First-principles data

crystal & symmetry & system & experiment & method & remark & highest Γ-point phonon frequency [1/cm] \\
\hline
Ba2IrO4 & I4/mmm & -1.5% uniaxial strain along [110] & - & optB88-vdW & without LO-TO splitting & 572 \\
magnesium cyanamide & P6_3/mmc, hexagonal & at a pressure of 1.5 GPa & - & PBEsol & without LO-TO splitting & 2291 \\
EuGe2-type barium disilicide & - & (10-10) in-plane biaxial strain of +0.75% & BaSi2 (orthorhombic, Pnma): highest zone-centre phonon = 486 cm⁻¹ (film, Raman microscopy) & r2SCAN & without LO-TO splitting & 401 \\
CdZn5Te6 & P3m1 & on the lattice of MgZn5Te6 & - & PBEsol & without LO-TO splitting & 200 \\
ScCu2In & Fm-3m & on the lattice of GdCu2In & - & r2SCAN & without LO-TO splitting & 184 \\
TiRh3 & Pm-3m & -1.5% uniaxial strain along [111] & - & HSE03 & without LO-TO splitting & 244 \\
La6InAgZn4 & I4/mmm & on the lattice of Y6InAgZn4 & - & MACE-MPA-0 (machine-learned potential) & without LO-TO splitting & 152 \\
B3N2P & I-4m2, tetragonal & - & - & r2SCAN & without LO-TO splitting & 1050 \\
ordered NaBa0.5Sr0.5Sb & P-4m2, tetragonal & with the lattice vectors of Na2BaSrAs2 & - & N12 & without LO-TO splitting & 179 \\
GaAuBi2 & R3m & at 1.5 GPa & - & HSE06 & without LO-TO splitting & 179 \\
SrMgCu2Ag2 & P-3m1, trigonal & with the lattice vectors of SrMgCu2Zn2 & - & PET-OMAD-S (machine-learned potential) & without LO-TO splitting & 241 \\
Cd2Zn4Se4STe & P1, triclinic & - & - & PBEsol & without LO-TO splitting & 304 \\
K2PbSnBi2 & P3m1, trigonal & - & - & PBEsol+D3(BJ) & without LO-TO splitting & 155 \\
TiNiCuAl & F-43m, cubic & (001) in-plane biaxial strain of -0.5% & - & r2SCAN & without LO-TO splitting & 321 \\
Ti3RePd2 & P4/mmm, tetragonal & with the lattice vectors of Ti3ReNi2 & - & PBEsol & without LO-TO splitting & 337 \\
3R-molybdenum diselenide & R3m, rhombohedral & -0.8% [0001] uniaxial strain & MoSe2 (2H, P63/mmc): highest zone-centre phonon = 353 cm⁻¹ (few layers, film, 2 layers, 300 K, confocal Raman) & rev-vdW-DF2 & without LO-TO splitting & 341 \\